Computed values

At the PBE0@PBE level, rhombohedral AlBN₂ (space group R3m) ((11-20) biaxial strain, ε = -2%) shows a computed energy band gap of 5.04 eV. At the GW (G0W0@PBE) level, InBN2 (space group P-4m2) shows a computed energy band gap of 1.54 eV. At the LDA+SOC level, WRuSi (space group F-43m) shows a computed energy band gap of 0.00 eV. At the PBE level, trigonal Ga₂AlN₃ (space group P3m1) shows a computed energy band gap of 2.15 eV. When Ga2AlN3 (alloy, P63mc) is measured, the band gap is 4.09 eV (film, photoluminescence peak). According to WC, orthorhombic NiB (space group Cmcm) ((001) biaxial strain, ε = +3%) has a computed energy band gap of 0.00 eV. As measured, unstrained NiB (Cmcm) has a band gap of 0 eV (metallic, no gap). At the HSE06@PBE level, tetragonal ZrO₂ (space group P4₂/nmc) (+1% [110] uniaxial strain) shows a computed energy band gap of 6.00 eV. When unstrained ZrO2 (tetragonal, P42/nmc) is measured, the band gap is 5.8 eV. According to r2SCAN+D4, SiC (space group P3m1) (+1.5% biaxial strain in the (0001) plane, other dimensions held) has a computed energy band gap of 1.09 eV. In experiments on unstrained SiC (2H, P63mc), the band gap is 3.33 eV (indirect, exciton gap). According to PBEsol, rock-salt RbBr (space group Fm-3m) has a computed energy band gap of 4.23 eV. When RbBr (Fm-3m) is measured, the optical gap is 6.6 eV (lowest absorption peak). According to AM05, trigonal TiRuCN (space group P3m1) (in the unit cell of TiNbCN) has a computed energy band gap of 0.00 eV. According to LDA, rock-salt SrSe (space group Fm-3m) has a computed energy band gap of 1.98 eV. Experiment gives SrSe (Fm-3m) an optical gap of 3.73 eV (NaCl type, 300 K, absorption edge). At the LDA level, cubic WRu₂Al (space group Fm-3m) shows a computed energy band gap of 0.00 eV. According to r²SCAN, TaWMo2 (space group Fm-3m) has a computed energy band gap of 0.00 eV. At the LDA level, tetragonal In₂PSb (space group P-4m2) shows a computed energy band gap of 0.00 eV. According to PBEsol, HfZr3N4 (space group P4/mmm) has a computed energy band gap of 0.00 eV. According to PBE0, trigonal GaAlAs₂ (space group P3m1) (+2.4% [0001] uniaxial strain) has a computed energy band gap of 2.12 eV. At the GW (G0W0@PBE) level, cubic CsK₃H₄ (space group Pm-3m) shows a computed energy band gap of 4.73 eV. According to HSE06, Cd2STe (space group P-4m2) has a computed energy band gap of 1.39 eV. According to PBE+D3(BJ), hexagonal LiAgGe (space group P6₃/mmc) has a computed energy band gap of 0.00 eV. According to r2SCAN+rVV10, PbF2 (space group Fm-3m) has a computed energy band gap of 4.88 eV. Experiment gives PbF2 (Fm-3m) a band gap of 5.0 eV (CaF2 type, approximate). At the PBE level, cubic NaPd (space group Fd-3m) shows a computed energy band gap of 0.00 eV. According to HSE06@PBE, cubic CdAl₂O₄ (space group Fd-3m) (in the unit cell of ZnAl₂O₄) has a computed energy band gap of 5.05 eV. According to GW (G0W0@PBE), rock-salt SrO (space group Fm-3m) ((001) biaxial strain, ε = +2.25%) has a computed energy band gap of 4.78 eV. Experimentally, unstrained SrO (Fm-3m) has a band gap of 5.7 eV. At the GW (G0W0@PBE) level, Na3OCl (space group Pm-3m) (+1.5% biaxial strain in the (001) plane) shows a computed energy band gap of 4.01 eV. According to r²SCAN, sudburyite (PdSb) (space group P63/mmc) (+3% biaxial strain in the (0001) plane) has a computed energy band gap of 0.00 eV. Experimentally, unstrained PdSb (B8_1, P63/mmc) has a band gap of 0 eV (a metal, no gap). According to HSE06@PBE, InAlPAs (space group P3m1) (-0.75% biaxial strain in the (0001) plane) has a computed energy band gap of 2.01 eV. According to GW (G0W0@PBE), zinc-blende BeS (space group F-43m) (at 9 GPa) has a computed energy band gap of 4.19 eV. Experiment gives BeS (F-43m) at ambient pressure a band gap of 5.5 eV. According to GW (G0W0@PBEsol), half-Heusler ScPdSb (space group F-43m) has a computed energy band gap of 0.45 eV. When it is measured, the band gap is 0.23 eV. At the HSE06@PBE level, alpha-Zr₂N₂S ((0001) biaxial strain, ε = +3%) shows a computed energy band gap of 1.70 eV. When Zr2N2S (P63/mmc) is measured, the optical gap is 2.9 eV (film, nanostructure, 99 nm, ellipsometry). At the PBE level, rock-salt HfN (space group Fm-3m) (+1.2% biaxial strain in the (110) plane) shows a computed energy band gap of 0.00 eV. When unstrained HfN (Fm-3m) is measured, the band gap is 0 eV (a metal, no gap). According to WC, A15 Ti₃Ir has a computed energy band gap of 0.00 eV. In the lab, it shows a band gap of 0 eV (A15, a metal, no gap). At the HSE06@PBE level, trigonal GaAl₂P₂Sb (space group P3m1) (+2% [0001] uniaxial strain) shows a computed energy band gap of 0.69 eV. According to GW (G0W0@PBE), tetragonal Sr₂ZnN₂ (space group I4/mmm) has a computed energy band gap of 1.68 eV.